Calculated properties

Sb4Te3 (R-3m), (0001) facet by r2SCAN+D4 -> workfunction 4.40 eV
Sr5Nb2O10 (strontium niobium oxide) (C2) by r2SCAN+rVV10 -> crystallographic density D_x 5.26 g/cm^3, signed distance to the hull of all other phases (positive above) 25 meV/atom, atomization energy per atom 6.24 eV per atom
Na3In2P3 (sodium indium phosphide) (Cmc2_1) by HSE -> calculated E_g 1.39 eV [expt.: band gap = 1.27 eV (powder, UV-Vis reflectance)]
YCo2Si2 (yttrium cobalt silicide) (I4/mmm) by r²SCAN -> net transport spin polarization along the majority-spin direction 0.00 %, smallest principal value of the plasma frequency tensor 3.47 eV, highest Drude plasma frequency along any direction 5.06 eV, ρλ 14.9 10⁻¹⁶ Ω m², ρ × λ (best axis) 10.9 10⁻¹⁶ Ω m², (ρλ)_max (worst axis) 18.2 10⁻¹⁶ Ω m²
SrIn2As2 (P63/mmc) by HSE -> ΔH_f -0.73 eV per atom
BiScO4 (bismuth scandium oxide) (Cmmm), (010) facet by r²SCAN -> energy of adsorption E_ad of H bound to an anion -1.47 eV
Mg2MnN2 (magnesium manganese nitride) (Ibam), neutral Mg-site vacancy (V_Mg), at the Mg-rich extreme by r2SCAN+rVV10 -> formation enthalpy 1.81 eV
Ge2O6Ti (Pbcn) by HSE -> average volume per atom 9.4 Å³/atom
Al2C35OSi34 (Amm2) by r²SCAN -> crystallographic density D_x 3.21 g/cm^3, signed distance to the hull of all other phases (positive above) 25 meV/atom, atomization energy per atom 6.39 eV per atom
SnV4O12 (tin vanadium oxide) (C2) by HSE -> calculated E_g 4.37 eV
perovskite thallium manganese fluoride by r2SCAN+U -> bulk modulus B 75 GPa
InAlO3 (P63/mmc), interstitial H by the study of a defect in DD-RSH-CAM (with r2SCAN's lattice and size correction) -> E_A − E_VBM of the defect (DD-RSH-CAM) 4.87 eV, deepest defect level from the nearest band edge (DD-RSH-CAM) 0.71 eV, depth of the hydrogen interstitial donor level below the conduction band edge, from DD-RSH-CAM 0.71 eV, DD-RSH-CAM formation energy of H_i⁺ at the VBM referenced to H2 gas -2.71 eV
Y2MoO6 (C2/c) by HSE -> calculated min. direct gap 3.44 eV, bandgap calculated with spin–orbit coupling (SOC) 3.42 eV
BaAcS2 (R-3m), (10-14) surface by r²SCAN -> surface energy 0.52 J m-2
MgZnSnO4 (magnesium zinc tin oxide) (P4_122), (110) facet by r²SCAN -> surface energy 1.36 J m-2
Pd8CuAg5Hg2 intermetallic (C2/m) by r2SCAN-L -> net magnetic moment μ 0.00 μB per atom
CsGaSTe (C2/m) by HSE -> calculated E_g 2.64 eV
Al3AsTe3 (C222_1) by r2SCAN+rVV10 -> net magnetic moment μ 0.00 μB per atom
BiMn3(IO3)(SeO3)7 (P1) by r²SCAN -> modulus of elasticity in shear 17 GPa, E 42 GPa
S2Sb2Te (R3m) by a fit to the RPA's screening (on r2SCAN's bands) -> inverse range of the dielectric screening 1.21 Å⁻¹
AlLaO6SrV (I-4m2) by r2SCAN+U -> calculated E_g 0.93 eV
CdMgSSe (P3m1) by r2SCAN+rVV10 -> ΔH_f -1.15 eV per atom
BaTa2O6 (barium metatantalate) (P6_3/mcm) by r2SCANh -> calculated min. direct gap 5.84 eV, crystallographic density D_x 7.05 g/cm^3, signed distance to the hull of all other phases (positive above) 14 meV/atom [expt.: BaTa2O6 (hexagonal, P6/mmm): density = 7.65 g/cm³ (experimental density); BaTa2O6 (tetragonal, P4/mbm): band gap = 3.8 eV]
Cu2Se3Si (P2_1/c) by r2SCAN+rVV10 -> ΔH_f -0.29 eV per atom
K2Ag(HF2)I2 (C2221), (061) surface by r2SCAN+rVV10 -> surface energy 0.27 J m-2
BeThN2 (beryllium thorium nitride) (Pnma) by DD-RSH-CAM with spin-orbit coupling -> calculated lowest direct band-to-band transition energy minus band gap in DD-RSH-CAM 0.25 eV
Pt3Ga2Si4 (P-3m1), (0001) surface by r²SCAN -> workfunction 4.62 eV
CuSi2P3 (Imm2) by r²SCAN -> calculated E_g 0.00 eV
V8O9 (vanadium oxide) (P-1) by HSE -> net magnetic moment μ 0.00 μB per atom
InBF4 (indium(I) tetrafluoroborate) (Pnma) by DD-r2SCANH with spin-orbit coupling -> calculated E_g 7.20 eV
Ag3Sn5P6 (I-43m), (211) surface by r²SCAN (remark: perhaps lowered by a distortion) -> surface energy 0.75 J m-2
Li3SbTe4 (I-42m) by r2SCAN+rVV10 -> crystallographic density D_x 4.28 g/cm^3, atomization energy per atom 2.81 eV per atom